{"formula": "TaAlBa₂O₆", "sg": "P-3m1", "xc": "HSE06", "calculated energy band gap [eV]": 5.00}
{"formula": "PdS₂", "sg": "C2/c", "observed": "PdS2 (Pbca): band gap 0.8 eV (powder, upper end of quoted experimental range 0.7-0.8 eV)", "xc": "HSE06 with spin-orbit coupling", "calculated energy band gap [eV]": 1.09}
{"formula": "β-VAg₃O₄", "xc": "HSE06", "calculated energy band gap [eV]": 1.99}
{"formula": "Al₄Ga₃MgLi₇O₁₅", "sg": "C2/m", "xc": "r²SCAN", "calculated energy band gap [eV]": 5.80}
{"formula": "α-ZnP₂O₆", "xc": "HSE06", "calculated energy band gap [eV]": 7.03}
{"formula": "HfGaLaCaO₆", "sg": "Pc", "xc": "HSE06", "calculated energy band gap [eV]": 6.53}
{"formula": "ordered Ga₀.₇₅Al₁.₂₅O₃", "sg": "R3c", "xc": "HSE06", "calculated energy band gap [eV]": 6.33}
{"formula": "Nb₈BaO₁₄", "sg": "Pbam", "xc": "HSE06", "calculated energy band gap [eV]": 0.86}
{"formula": "GaPbLiF₆", "sg": "P-31c", "xc": "PBE0", "calculated energy band gap [eV]": 7.22}
{"formula": "Pd₁₅GdSbSe₃₁", "sg": "P1", "xc": "HSE06", "calculated energy band gap [eV]": 0.53}
{"formula": "Rb2CuSb", "sg": "Cmcm", "xc": "r²SCAN", "calculated energy band gap [eV]": 1.48}
{"formula": "AuLaSe", "sg": "P6₃/mmc", "xc": "HSE06", "calculated energy band gap [eV]": 0.00}